Within r²SCAN, Cu₂Ag (P4/nmm) is found to have a ρ of 9.274 g/cc, an average nearest-neighbor distance ⟨d_NN⟩ of 2.491 angstrom, a lattice parameter a of 3.623 angstrom, a lattice parameter c of 6.409 angstrom and an Ag-site bond length averaged over the 9 nearest neighbours of 2.710 angstrom.
Ga₃AlN₄ (Amm2) ([001] axis strained uniaxially by -1.5%) was studied in r²SCAN, where its total energy per atom referenced to zero strain equals 1.430 meV/atom and its uniaxial stress (+ tensile, − compressive) equals -2.560 GPa.
Within SevenNet-l3i5 (machine-learned potential), Nb₂MoCo (P4/mmm) is found to have a lowest Γ-point phonon frequency excluding acoustic modes (imaginary reported as negative) of 51.90 1/cm.
Within GGA-PBEsol, CsKCaH4 (I4mm) is found to have an elastic modulus C13 of 8.00 GPa, an elastic modulus C33 of 32.71 GPa, an elastic modulus C44 of 8.35 GPa, a ν_H of 0.232, a speed of sound (longitudinal, polycrystalline) of 3.716 km/s and a transverse wave speed c_T in a polycrystalline solid of 2.197 km/s.
GaAs (P6₃/mmc) was studied in HSE, where its DOS near E_F (about ±0.2 eV) equals 0.333 states/eV per atom and its avg. Fermi velocity v_F equals 9.061 10⁵ m/s.
Within GGA-PBEsol, InAsO4 (I41/a) is found to have an elastic modulus C33 of 163.3 GPa, an elastic modulus C44 of 35.90 GPa, a ν_H of 0.353, a speed of sound (longitudinal, polycrystalline) of 5.878 km/s, a transverse wave speed c_T in a polycrystalline solid of 2.803 km/s and a Debye temperature (elastic) of 423.5 K.
Within r²SCAN, InGaBAs₃ (Imm2) is found to have a formation energy of -0.1 eV/atom.
InAl3AsSb3 (Amm2) was studied in GGA-PBEsol, where its volume equals 29 Å³ per atom.
MgYNiCu (F4̄3m) (in the unit cell of MgScNiCu) was studied in r²SCAN, where its computed bandgap equals 0.0 eV.
TiAgAu (I4mm) was studied in GGA-PBEsol, where its DOS near E_F (about ±0.2 eV) equals 0.605 states/eV per atom, its avg. Fermi velocity v_F equals 2.135 10⁵ m/s, its spin polarisation in the vicinity of the Fermi level equals 29.04 %, its elastic modulus C11 equals 162.1 GPa, its elastic modulus C12 equals 176.7 GPa and its elastic modulus C13 equals 112.8 GPa.
Within GGA-PBEsol, HgZn₃STe₃ (R3m) is found to have a bulk modulus of 51 GPa.
Within AM05, Ge3Se4O2 (P1) (-1.2% biaxial strain in the (010) plane) is found to have a computed bandgap of 1.3 eV.
NaLiZrSe₃ (C2/m) (-1.6% biaxial strain parallel to (001)) was studied in mBJ, where its computed bandgap equals 1.5 eV.
Within r²SCAN+D3(BJ), Sr₂SCl₂ (R3̄m) (in the unit cell of Sr₂SBr₂) (remark: without LO-TO splitting) is found to have a highest Γ-point phonon frequency of 237 1/cm.
Ge3Te4 (R-3m) (on the lattice of Sn3Te4) was studied in HSE, where its computed bandgap equals 0.0 eV.
Within HISS, Pb₅Se₄Te (C2/m) (uniaxially strained by +1.5% along [001], zero transverse strain) is found to have a computed bandgap of 0.9 eV.
γ-TeO₂ was studied in DD-PBE0, where its computed minimum direct energy gap equals 4.940 eV. Experiment gives TeO2 (alpha-TeO2 (paratellurite), P41212) a smallest direct gap of 3.79 eV (powder, diffuse reflectance spectroscopy).
CaAl2La (Fm-3m) was studied in GGA-PBEsol, where its volume equals 26 Å³ per atom.
TaW4 (I4/m) was studied in r²SCAN, where its formation energy equals -0.1 eV/atom.
SrYAuS3 (Cmcm) was studied in HSE, where its computed bandgap equals 2.6 eV.
Y₄S₃O₄ (Amm2) was studied in optB88-vdW (remark: doubtful: it includes the strain energy of another functional's geometry), where its formation energy equals -3.2 eV/atom.
ZrTiS₄Br₄ (C2) was studied in r²SCAN+D3(BJ) (remark: without LO-TO splitting), where its highest Γ-point phonon frequency equals 575 1/cm.
Hf2Sn (Cmmm) (+2% biaxial strain in the (100) plane) was studied in GGA-PBEsol, where its DOS near E_F (about ±0.2 eV) equals 0.705 states/eV per atom, its total energy per atom referenced to zero strain equals 7.032 meV/atom and its mean in-plane stress σ_∥ (positive = tensile) equals 2.511 GPa.
Hg₃Zn₃Se₂S₂Te₂ (Cm) was studied in r²SCAN+D3(BJ), where its volume equals 26 Å³ per atom.
RuNiGaAl (Pmmm) was studied in GGA-PBEsol, where its bulk modulus equals 202 GPa.
Within PET-MAD-S 1.6 (machine-learned potential), Na₄AuCl₃ (Pm3̄m) is found to have a bulk modulus of 26 GPa.
Within HSE, NbMo₅PtIr (Pmm2) is found to have a DOS near E_F (about ±0.2 eV) of 0.815 states/eV per atom.
Within SCAN, GeMoO₄ (I4₁md) (remark: doubtful: it includes the strain energy of another functional's geometry) is found to have a formation energy of -1.9 eV/atom.
Within N12, Ca₂CN₂Cl₂ (C2/m) is found to have a formation energy of -1.5 eV/atom.
Within GGA-PBEsol, LiHfRhGe (F-43m) (remark: without LO-TO splitting) is found to have a highest Γ-point phonon frequency of 411 1/cm.
V₂Al (Cmcm) (at 3 GPa) was studied in HSE, where its volume equals 13 Å³ per atom.
Within r²SCAN, KRuO₃ (P2₁/m) is found to have a K-site bond length averaged over the 4 nearest neighbours of 2.707 angstrom.